First-principles data

crystal & space group & theory & remark & result & experiment \\
\hline
spinel cadmium thioaluminate & - & HSE06 hybrid DFT & - & computed direct gap E$_{g}$^dir 3.54 eV; computed band gap including spin-orbit coupling 3.49 eV & CdAl2S4 (I-4): band gap 3.82 eV (single crystal, 295 K, transmittance and reflectance), band gap 3.94 eV (single crystal, 85 K, transmittance and reflectance) \\
CuSbS$_{3}$ & R$\bar{3}$, no. 148 & HSE06 hybrid DFT & - & computed direct gap E$_{g}$^dir 0.93 eV; computed band gap including spin-orbit coupling 0.86 eV & - \\
Mg$_{2}$GaSbO$_{6}$ & R3, no. 146 & HSE06 hybrid DFT & - & computed direct gap E$_{g}$^dir 5.25 eV; computed band gap including spin-orbit coupling 5.06 eV & - \\
ZnSn(BO$_{3}$)$_{2}$ & R$\bar{3}$, no. 148 & HSE06 hybrid DFT & - & computed direct gap E$_{g}$^dir 5.58 eV; computed band gap including spin-orbit coupling 5.17 eV; mass density 5.18 g/cm^3; formation energy ΔE$_{cp}$ relative to the most competing phases 32 meV per atom & - \\
In$_{5}$SnSb$_{3}$Te & P1, no. 1 & HSE06 hybrid DFT & - & computed direct gap E$_{g}$^dir 0.21 eV & - \\
MgZn$_{3}$O$_{4}$ & Pmn2$_{1}$, no. 31 & r2SCAN meta-GGA & - & computed direct gap E$_{g}$^dir 1.95 eV & MgZn3O4 (alloy, P63mc): band gap 3.83 eV (film, optical absorption) \\
N$_{6}$S$_{5}$ (pentasulfur hexanitride) & C2/c, no. 15 & HSE06 hybrid DFT & - & computed direct gap E$_{g}$^dir 3.24 eV & - \\
Hg$_{2}$CdS$_{3}$ & Cmc2$_{1}$, no. 36 & HSE06 hybrid DFT & - & computed direct gap E$_{g}$^dir 1.03 eV; computed band gap including spin-orbit coupling 1.02 eV & - \\
KLuTe$_{2}$ & R$\bar{3}$m, no. 166 & HSE06 hybrid DFT & - & computed direct gap E$_{g}$^dir 3.14 eV & - \\
β-zirconium nitride bromide & - & HSE06 hybrid DFT & - & computed direct gap E$_{g}$^dir 3.06 eV; computed band gap including spin-orbit coupling 2.34 eV & - \\
YF$_{3}$ (yttrium trifluoride) & P$\bar{3}$c1, no. 165 & HSE06 hybrid DFT & - & computed direct gap E$_{g}$^dir 10.02 eV; computed band gap including spin-orbit coupling 10.01 eV & - \\
MgGeTeO6 & P312 & HSE06 hybrid DFT & - & computed direct gap E$_{g}$^dir 4.81 eV & - \\
AgZnGaTe$_{3}$ & I$\bar{4}$2d, no. 122 & HSE06 hybrid DFT & - & computed direct gap E$_{g}$^dir 1.40 eV; computed band gap including spin-orbit coupling 1.14 eV & - \\
CdIn$_{4}$As$_{4}$Se & Cm, no. 8 & HSE06 hybrid DFT & - & computed direct gap E$_{g}$^dir 0.51 eV & - \\
OsIn$_{3}$ & P4$_{2}$/mnm, no. 136 & HSE06 hybrid DFT & - & computed direct gap E$_{g}$^dir 1.22 eV & - \\
Bi2InNbO7 & Imma & HSE06 hybrid DFT & - & computed direct gap E$_{g}$^dir 3.10 eV & Bi2InNbO7 (Fd-3m): optical gap 2.7 eV (powder, diffuse reflectance) \\
Ba$_{3}$In$_{4}$O$_{9}$ & R32, no. 155 & HSE06 hybrid DFT & - & computed direct gap E$_{g}$^dir 3.08 eV; computed band gap including spin-orbit coupling 3.08 eV & - \\
ErAlGeO$_{5}$ & Pbam, no. 55 & HSE06 hybrid DFT & 4f levels left out & computed direct gap E$_{g}$^dir 5.85 eV & - \\
In2Ti2O7 & Fd-3m & HSE06 hybrid DFT & - & computed direct gap E$_{g}$^dir 2.28 eV; computed band gap including spin-orbit coupling 2.06 eV; mass density 5.96 g/cm^3; formation energy ΔE$_{cp}$ relative to the most competing phases 126 meV per atom & - \\
Bi$_{2}$Si$_{3}$O$_{9}$ & P6$_{3}$/m, no. 176 & r2SCANh & - & computed direct gap E$_{g}$^dir 5.15 eV; computed band gap including spin-orbit coupling 4.84 eV; mass density 5.59 g/cm^3; formation energy ΔE$_{cp}$ relative to the most competing phases 2 meV per atom & - \\
Zn$_{4}$BeS$_{5}$ & I$\bar{4}$m2, no. 119 & HSE06 hybrid DFT & - & computed direct gap E$_{g}$^dir 3.67 eV; mass density 3.81 g/cm^3; formation energy ΔE$_{cp}$ relative to the most competing phases 27 meV per atom & - \\
CrSeBr (chromium selenide bromide) & Pmmn, no. 59 & HSE06 hybrid DFT & - & computed direct gap E$_{g}$^dir 1.07 eV & - \\
Y$_{3}$IrO$_{6}$ & R$\bar{3}$, no. 148 & HSE06 hybrid DFT & - & computed direct gap E$_{g}$^dir 3.92 eV; computed band gap including spin-orbit coupling 3.74 eV; mass density 6.75 g/cm^3; formation energy ΔE$_{cp}$ relative to the most competing phases 40 meV per atom & - \\
SrZnAsF & P4/nmm, no. 129 & HSE06 hybrid DFT & - & computed direct gap E$_{g}$^dir 1.50 eV; computed band gap including spin-orbit coupling 1.40 eV; mass density 5.28 g/cm^3; formation energy ΔE$_{cp}$ relative to the most competing phases -4 meV per atom & - \\
Mg$_{3}$ZnSe$_{4}$ & P$\bar{4}$3m, no. 215 & HSE06 hybrid DFT & - & computed direct gap E$_{g}$^dir 3.17 eV; mass density 3.69 g/cm^3; formation energy ΔE$_{cp}$ relative to the most competing phases 14 meV per atom & - \\
Li$_{2}$Ga$_{3}$SbO$_{8}$ & P4$_{3}$32, no. 212 & r2SCAN meta-GGA & - & computed direct gap E$_{g}$^dir 3.95 eV & - \\
Ba$_{2}$Cu$_{2}$HfS$_{5}$ & C2/m, no. 12 & HSE06 hybrid DFT & - & computed direct gap E$_{g}$^dir 1.28 eV; computed band gap including spin-orbit coupling 1.01 eV & - \\
MgWO4 & C2/m & HSE06 hybrid DFT & - & computed direct gap E$_{g}$^dir 5.93 eV; computed band gap including spin-orbit coupling 5.88 eV & MgWO4 (wolframite, P2/c): band gap 4.06 eV (direct, optical absorption); MgWO4 (wolframite, monoclinic, P2/c): band gap 4.06 eV \\
Ca$_{2}$GaSbO$_{6}$ & R$\bar{3}$, no. 148 & HSE06 hybrid DFT & - & computed direct gap E$_{g}$^dir 4.32 eV; computed band gap including spin-orbit coupling 4.16 eV & - \\
Cu$_{3}$Hg$_{2}$Ga$_{3}$Te$_{8}$ & P$\bar{4}$, no. 81 & HSE06 hybrid DFT & - & computed direct gap E$_{g}$^dir 0.87 eV; computed band gap including spin-orbit coupling 0.61 eV & - \\
MgCd2Se3 & Imm2 & HSE06 hybrid DFT & - & computed direct gap E$_{g}$^dir 2.16 eV & - \\
CaSc$_{2}$Te$_{4}$ & R$\bar{3}$m, no. 166 & HSE06 hybrid DFT & - & computed direct gap E$_{g}$^dir 2.36 eV; computed band gap including spin-orbit coupling 1.31 eV & - \\